| formula | symmetry | case | measured | functional | remark | result |
|---|---|---|---|---|---|---|
| MgZn3CdTe5 | P1 | - | - | PBEsol | - | mean high-frequency relative permittivity 8.201; direction-averaged n(0) 2.864 |
| α-Si3N4 | P31c | +3% biaxial strain in the (11-20) plane | unstrained Si3N4 (P63/m): electronic permittivity = 4; unstrained Si3N4 (α, P31c): refractive index = 2.1 (single crystal) | r2SCAN+D3(BJ) | - | mean high-frequency relative permittivity 4.089; direction-averaged n(0) 2.022 |
| Cs₆OPo₂ | P3̄m1 | - | - | AM05 | - | mean high-frequency relative permittivity 4.812; direction-averaged n(0) 2.194 |
| F₄La₄SSe₃ | Fmm2 | - | - | PBEsol | doubtful | mean high-frequency relative permittivity 6.468; direction-averaged n(0) 2.543 |
| Ag4Cl3Br | I-42m | - | - | PBEsol | doubtful | mean high-frequency relative permittivity 4.417; direction-averaged n(0) 2.102 |
| Sc2CuAgSe4 | Cm | - | - | r2SCAN | doubtful | mean high-frequency relative permittivity 9.314; direction-averaged n(0) 3.052 |
| MgTl2SiSe4 | I-42m | +2% biaxial strain in the (001) plane, other dimensions held | - | PBEsol | doubtful | mean high-frequency relative permittivity 8.862; direction-averaged n(0) 2.977 |
| Bi₂O₆Te | Ccce | - | - | r2SCAN | - | mean high-frequency relative permittivity 5.459; direction-averaged n(0) 2.336 |
| Ca₂Cl₃F | Pmn2₁ | - | - | r2SCAN | - | mean high-frequency relative permittivity 2.910; direction-averaged n(0) 1.706 |
| Ag₂S₃Si | Cc | uniaxial strain ε = -3% along [010] | - | PBEsol | doubtful | mean high-frequency relative permittivity 7.703; direction-averaged n(0) 2.776 |
| GeHfO₄ | C222₁ | - | - | PBEsol | - | mean high-frequency relative permittivity 2.321; direction-averaged n(0) 1.523 |
| BiMg₄P₂Rb | P4/mmm | - | - | PBEsol | doubtful | mean high-frequency relative permittivity 8.173; direction-averaged n(0) 2.859 |
| Ba₂Ga₂NbO₁₀Ta | P1̄ | - | - | r2SCAN+D3(BJ) | - | mean high-frequency relative permittivity 4.188; direction-averaged n(0) 2.046 |
| strontium trisulfide | Pc | - | - | PBEsol | doubtful | mean high-frequency relative permittivity 6.123; direction-averaged n(0) 2.474 |
| BiMg₄N₆Sb | Cm | - | - | r2SCAN+D3(BJ) | - | mean high-frequency relative permittivity 5.718; direction-averaged n(0) 2.391 |
| Be₂Hg₂MgS₆Zn | Cm | - | - | r2SCAN | - | mean high-frequency relative permittivity 5.785; direction-averaged n(0) 2.405 |
| N₂PTl | Fd3̄m | - | - | PBEsol | doubtful | mean high-frequency relative permittivity 8.109; direction-averaged n(0) 2.848 |
| mercury thallium lead bromide HgTl₂PbBr₄ | C2/m | - | - | SOGGA | doubtful | mean high-frequency relative permittivity 5.856; direction-averaged n(0) 2.420 |
| As₂GaInMg₄N₈ | Pm | at the lattice parameters of Mg₄InGaSb₂N₈ | - | r2SCAN+D3(BJ)-ATM | - | mean high-frequency relative permittivity 5.159; direction-averaged n(0) 2.271 |
| ilmenite-type calcium tin oxide | - | - | - | LDA | - | mean high-frequency relative permittivity 3.860; direction-averaged n(0) 1.965; Δn (ne − no) -0.088 |
| Cl₄Cs₂F₂Ge | I4/mmm | under biaxial strain of +1% in the (001) plane | - | r2SCAN+D3(BJ)-ATM | - | mean high-frequency relative permittivity 2.424; direction-averaged n(0) 1.557; Δn (ne − no) -0.058 |
| barium indium selenide BaIn₂Se₄ | I422 | - | - | PBEsol | - | mean high-frequency relative permittivity 6.840; direction-averaged n(0) 2.615 |
| Ba₃NbO₉SrTa | P3m1 | - | - | N12 | - | mean high-frequency relative permittivity 4.357; direction-averaged n(0) 2.087; Δn (ne − no) -0.076 |
| calcium magnesium cadmium oxide Ca₂MgCdO₄ | Cmmm | - | - | SG4 | - | mean high-frequency relative permittivity 4.459; direction-averaged n(0) 2.112 |
| GeK₂MgS₃Se | Cm | - | - | PBEsol | - | mean high-frequency relative permittivity 4.749; direction-averaged n(0) 2.179 |
| Cs₂I₄Se | I4/mmm | - | - | SOGGA | - | mean high-frequency relative permittivity 3.767; direction-averaged n(0) 1.941 |
| GeN₂OSi | P1 | - | - | r2SCAN | - | mean high-frequency relative permittivity 3.655; direction-averaged n(0) 1.912 |
| potassium gold copper telluride K₂AuCuTe₂ | C2/m | - | - | r2SCAN+D4 | - | mean high-frequency relative permittivity 5.290; direction-averaged n(0) 2.300 |
| cesium lanthanum bismuth sulfide Cs₂LaBiS₄ | P2/m | - | - | r2SCAN | - | mean high-frequency relative permittivity 5.493; direction-averaged n(0) 2.344 |
| potassium yttrium selenide KYSe₂ | C2/m | - | - | r2SCAN+D3(BJ) | - | mean high-frequency relative permittivity 4.864; direction-averaged n(0) 2.205 |
| Hg₂Mg₂SSe₃ | Pm | - | - | PBEsol | doubtful | mean high-frequency relative permittivity 7.645; direction-averaged n(0) 2.765 |
| Hf₂O₂PbS₄Sr | Imm2 | - | - | r2SCAN | - | mean high-frequency relative permittivity 6.858; direction-averaged n(0) 2.619 |